Tl2CdSnTe4 (I-42m): calculated and measured properties

### Lattice constant c
| source | value | notes |
|---|---|---|
| expt. | 7.217 Å | - |
| DFT-PBE | 7.31 Å | calculated |

### Lattice constant a
| source | value | notes |
|---|---|---|
| expt. | 8.425 Å | - |
| DFT-PBE | 8.69 Å | calculated |

### Volume
| source | value | notes |
|---|---|---|
| expt. | 32.02 Å³/atom | 175 K, diffraction |
| SevenNet-0 (machine-learned potential) | 34.66 Å³/atom | calculated |
| DFT-PBEsol | 31.27 Å³/atom | calculated |
| MACE-MPA-0 (machine-learned potential) | 35.22 Å³/atom | calculated |
| DFT (r2SCAN) | 33.99 Å³/atom | calculated |
| HSE06+D3 | 30.59 Å³/atom | calculated |
| r2SCAN+rVV10 | 32.66 Å³/atom | calculated |
| DFT-PBE | 34.51 Å³/atom | calculated |
| hybrid DFT (HSE06) | 33.94 Å³/atom | calculated |
| PET-MAD-S 1.6 (machine-learned potential) | 33.89 Å³/atom | calculated |
| HSEsol | 31.82 Å³/atom | calculated |